{"formula": "orthorhombic BaSr₄La", "sg": "Amm2, orthorhombic", "xc": "PET-OMat-S (machine-learned potential)", "remark": "without LO-TO splitting", "highest optical phonon frequency at Γ [cm^-1]": 95}
{"formula": "L12 Pd₃Sn", "xc": "WC", "atomic volume [Å3/atom]": 15.9, "observed": "volume 15.61 Å³/atom (diffraction)"}
{"formula": "B2 TiNi", "sg": "Pm-3m", "xc": "r²SCAN", "density of states N(E) averaged over approximately E_F ± 0.2 eV [states/eV per atom]": 1.266, "average Fermi velocity [10⁵ m/s]": 3.588}
{"formula": "trigonal Hg₂ZnSeTe₂", "sg": "P3m1, trigonal", "xc": "AM05", "589 nm reflectivity [%]": 37.40, "n(589 nm)": 3.375, "optical extinction coefficient at a wavelength of 589 nm": 1.557, "n(193 nm)": 1.542, "optical extinction coefficient at a wavelength of 193 nm": 2.070}
{"formula": "monoclinic ordered Zr₀.₂₅Ti₀.₇₅Se₃", "sg": "Cm, monoclinic", "case": "+1% uniaxial strain along [100]", "xc": "GFN1-xTB (tight binding)", "density of states N(E) averaged over approximately E_F ± 0.4 eV [states/eV per atom]": 0.615}
{"formula": "orthorhombic Sr₂Bi₂S₇", "sg": "Imma, orthorhombic", "case": "at 4 GPa", "xc": "r²SCAN", "atomic volume [Å3/atom]": 24.8}
{"formula": "orthorhombic Ca₂TaO₃", "sg": "Immm, orthorhombic", "xc": "revTPSS", "density of states N(E) averaged over approximately E_F ± 0.2 eV [states/eV per atom]": 0.404}
{"formula": "MgZnMo2N4", "sg": "P-3m1", "xc": "MN12-SX", "calculated direct gap E_g,dir [eV]": 2.551}